AlGa3In2N6 (space group P3m1, trigonal), ε_biax = +0.8% in the (11-20) plane | PET-MAD-S 1.6 (machine-learned potential) | volume per atom: 12.7 Å^3/atom
GeO6Si2 (space group C2, monoclinic), uniaxial [001] strain of +0.75% | rigid-ion Morse (force field) | volume per atom: 13.8 Å^3/atom
GeHf (space group P-3m1, trigonal) | PBE | volume per atom: 20.5 Å^3/atom
FePt3 (space group P4/mmm, tetragonal), uniaxial [001] strain of +0.8% | PBEsol | volume per atom: 14.3 Å^3/atom; vs measured: unstrained FePt3 (Pm-3m): volume = 14.42 Å³/atom (diffraction)
PbGeBiAs (space group R3m) | LDA | volume per atom: 27.2 Å^3/atom
SSb2 (space group Cmce, orthorhombic), 6 GPa | PET-OMat-S (machine-learned potential) (remark: doubtful: it relaxed to a cell whose proportions differ from the given one's by over 8%) | volume per atom: 23.5 Å^3/atom
CaSb2Zn2 (space group P-3m1, trigonal) | PBEsol | volume per atom: 24.7 Å^3/atom; vs measured: volume = 25.50 Å³/atom (diffraction)
MoSb (space group P-6m2) | MACE-MPA-0 (machine-learned potential) | volume per atom: 19.5 Å^3/atom
hexagonal-diamond Ge (space group P63/mmc), -1.6% biaxial strain in the (10-10) plane | GFN1-xTB (tight binding) | volume per atom: 23.9 Å^3/atom; vs measured: unstrained Ge (Fd-3m): volume = 22.63 Å³/atom (298 K, diffraction)
HfZr4TiN6 (space group Pm) | MACE-MPA-0 (machine-learned potential) | volume per atom: 11.7 Å^3/atom
B12Th (space group Fm-3m, cubic) | CHGNet 0.3.0 (machine-learned potential) | volume per atom: 8.4 Å^3/atom
MoSi4Ti (space group Amm2, orthorhombic), uniaxial [100] strain of -0.8% | PET-OMAD-S (machine-learned potential) | volume per atom: 13.8 Å^3/atom
Ag5In3O4 (space group Cmmm, orthorhombic) | PBE | volume per atom: 17.7 Å^3/atom
Ge2Lu2O5 (space group P-3m1, trigonal), 1.5 GPa | PBEsol | volume per atom: 13.7 Å^3/atom
W3MoS7Se (space group P3m1) | GFN1-xTB (tight binding) | volume per atom: 17.4 Å^3/atom
O4RuW (space group Cmmm, orthorhombic), ε_biax = -0.75% in the (100) plane | PBEsol | volume per atom: 10.6 Å^3/atom